DFT results

Within r2SCAN+rVV10, BC8N (Pm) is found to have a ΔE_f of -0.26 eV/atom.

Fe2O3 (C2/m) was studied in HSE06 hybrid DFT, where its ΔE_f equals -1.73 eV/atom. Measurements on Fe2O3 (R-3c) find a formation enthalpy of -822.16 kJ/mol (298 K).

Within r2SCAN meta-GGA, monoclinic Mg2TaN3 (Cc) is found to have a ΔE_f of -1.31 eV/atom.

Within r2SCAN meta-GGA, rhombohedral Zr2HgS (R-3m) is found to have a ΔE_f of -0.98 eV/atom.

Within r2SCAN meta-GGA, BeGeN2 (Pca21) is found to have a ΔE_f of -0.76 eV/atom.

Within DFT (PBE), tetragonal TlAgTe2 (I-4m2) is found to have a ΔE_f of -0.10 eV/atom. In the lab, TlAgTe2 (I-4m2) shows a formation enthalpy of -71.51 kJ/mol (298 K, EMF).

Na2TiO2 (P-3m1) was studied in r2SCAN meta-GGA, where its ΔE_f equals -2.07 eV/atom.

rhombohedral H4Si6CO12 (R-3m) was studied in r2SCAN meta-GGA, where its ΔE_f equals -2.40 eV/atom.